Formula, Space group, Case, Functional, Result, observed
La2Rh4Zn5In, Cmmm, -, HSE06 hybrid DFT, computed band-gap energy 0.00 eV, -
SrLaAg2Ga2, P-3m1, uniaxial strain ε = -1.2% along [11-20], r2SCAN meta-GGA, mean atomic volume 25.3 Å3/atom, -
CsZnTlCl4, I4mm, -, DFT (PBEsol), ΔE_f -1.38 eV atom⁻¹, -
Nb7V, I4/mmm, -, PET-MAD-S 1.6 (machine-learned potential), ΔE_f 0.02 eV atom⁻¹, -
BaRhAg2, R3m, -, r2SCAN meta-GGA, mean atomic volume 25.7 Å3/atom, -
Re3S2SeTe3, Cm, at 6 GPa, rVV10, mean atomic volume 20.5 Å3/atom, -
half-Heusler MgCuSn, -, -, DFT-LDA, mean atomic volume 18.7 Å3/atom, volume 20.09 Å³/atom (diffraction)
Pb2Sn2SeTe3, R3m, ε_biax = -0.5% in the (0001) plane, PBEsol0, mean atomic volume 30.8 Å3/atom, -